DFT results

Compound & Space group & Case & Functional & Remark & Result \\
\hline
AgGaCr$_{4}$S$_{8}$ & F-43m & - & r2SCAN & - & net magnetization 0.00 μB/atom \\
NpSn$_{3}$ & Pm-3m & - & r2SCAN & - & mass density 9.60 g cm⁻³; energy above the lowest-energy combination of other phases 3 meV per atom; atomisation energy per atom 3.88 eV atom⁻¹; Fermi-level density of states 0.60 per eV per atom \\
RaCu2GeS4 & P3121 & - & HSE06 & - & computed lowest direct bandgap 2.39 eV; computed band gap with SOC 2.37 eV; mass density 5.09 g cm⁻³; energy above the lowest-energy combination of other phases -13 meV per atom \\
NbAl & Cmmm & - & r2SCAN & - & minimum site-exchange energy of two unlike atoms 0.99 eV \\
ScHfRu$_{2}$(110) surface & Fm-3m & - & the study of adsorption in HSE06+D4 (starting from r²SCAN's structures) & - & energy of adsorption of hydrogen from D4-corrected HSE06 -1.36 eV \\
Au$_{2}$In$_{2}$TeS$_{3}$ & C2 & - & r2SCAN & - & formation enthalpy -0.40 eV atom⁻¹ \\
Mg$_{2}$PN$_{3}$(100) surface & Cmc2$_{1}$ & - & r2SCAN & on (100), C next to Mg, H to Mg and N & dissociation barrier of adsorbed CH$_{4}$ (r2SCAN) 0.71 eV; r2SCAN CH$_{4}$(g) dissociative chemisorption barrier 0.553 eV; TS energy for CH$_{4}$ bond scission calculated with the r2SCAN meta-GGA 0.55 eV \\
columbite-type MgV$_{2}$O$_{6}$ & - & oxygen interstitial & r2SCAN & - & E$_{bind}$ (single O interstitial) -2.24 eV; relaxation volume of one O interstitial 8.3 Å^3; difference in total cell magnetic moment (with minus without one interstitial O atom) 0.00 μ_B \\
Na$_{5}$Au$_{4}$Zn$_{4}$ & I4/m & - & r2SCAN & - & modulus of rigidity 10 GPa; modulus of elasticity in tension 28 GPa \\
NdCu3Ga4O12 & Im-3 & - & r²SCAN+U & - & modulus of rigidity 116 GPa; modulus of elasticity in tension 295 GPa \\
AgAsS & Pnma & neutral silver vacancy defect & r2SCAN & - & vacancy-induced Δμ$_{tot}$ 0.00 μ_B \\
CdZn2Te3 & Cc & (010) surface & the study of adsorption in HSE06+D4 (starting from r²SCAN+rVV10's structures) & - & energy of adsorption of oxygen from D4-corrected HSE06 2.09 eV; energy of adsorption of sulfur from D4-corrected HSE06 0.48 eV; oxygen adsorption energy minus sulfur adsorption energy using HSE06 with the D4 dispersion correction 1.614 eV \\
Ba2CuO2Cl & R-3m & - & r2SCAN & - & net magnetization 0.00 μB/atom \\
MgAlH5 & C2221 & - & r2SCAN & - & net magnetization 0.00 μB/atom \\
Y5Pt2O12 & C2/m & - & r2SCAN & - & B$_{0}$ 161 GPa \\
Bi(N3)3 & R-3 & - & G0W0 with spin-orbit coupling & - & computed energy band gap 3.65 eV \\
NbIr3 & Pm-3m & (211) surface & r2SCAN & - & work function 4.79 eV \\
Hf$_{3}$NiGe$_{3}$(001) surface & C2/m & - & the study of adsorption in HSE06 (starting from r²SCAN's structures) & - & HSE06-calculated sulfur adsorption energy ΔE_S -2.16 eV \\
La$_{4}$Co$_{2}$Sn$_{5}$ & C2/m & - & r2SCAN & - & mean atomic volume 26.8 Å³ per atom \\
K2PtCl6-type Rb$_{2}$HfCl$_{6}$ & - & - & r²SCAN+rVV10 & - & formation enthalpy -2.36 eV atom⁻¹ \\
Ag$_{2}$SiS$_{3}$ & P2$_{1}$/c & - & HSE06 with spin-orbit coupling & - & E$_{g}$,dir − E$_{g}$ (HSE06+SOC) 0.20 eV; SOC-induced band gap narrowing (HSE06) 0.01 eV \\
La$_{3}$PI$_{3}$ & I4$_{1}$32 & - & r2SCAN & - & net magnetization 0.00 μB/atom \\
BaMgF$_{4}$ & Cmcm & - & a hybrid's calculation of manganese's light (HSE06 ΔSCF on r²SCAN+U's structure, scaled to measurement) & - & emission energy E$_{em}$ of Mn²⁺ 1.841 eV \\
Ti$_{3}$ON & Imm2 & - & LDA & - & modulus of rigidity 99 GPa; modulus of elasticity in tension 258 GPa \\
NaTlBi & C2/m & - & r²SCAN+rVV10 & - & modulus of rigidity 7 GPa; modulus of elasticity in tension 19 GPa \\
Be$_{2}$SnSiP$_{4}$ & I-4 & - & DD-r²SCANH with spin-orbit coupling & - & computed energy band gap 1.66 eV \\
Chevrel phase ErMo$_{6}$S$_{8}$ & - & - & r2SCAN & - & B$_{0}$ 98 GPa \\
La$_{2}$Pd$_{3}$Sn$_{5}$(101) surface & Ibam & - & r2SCAN & on (101), S next to La and Sn, H to La and Pd & r2SCAN energy of H$_{2}$S fragments coadsorbed on neighboring sites -0.89 eV \\
Ga$_{4}$Sb$_{3}$As & I-42m & oxygen at an interstitial site & the study of a defect (r²SCAN+rVV10, against HSE06's band edges) & - & defect formation enthalpy at mid-gap E$_{F}$ under the growth conditions most favourable to the defect 2.17 eV; interstitial formation energy at mid-gap (elemental reference) -1.13 eV \\
La$_{7}$InAl$_{7}$VO$_{24}$ & P1 & - & r²SCANh & - & mean atomic volume 11.2 Å³ per atom \\
ThSi2-type YSi$_{2}$(112) surface & I4$_{1}$/amd & - & r2SCAN & - & specific surface energy 0.65 J m-2 \\
V$_{2}$O$_{3}$(SeO$_{4}$)$_{2}$ & P2$_{1}$/c & - & r2SCAN & - & net magnetization 0.00 μB/atom \\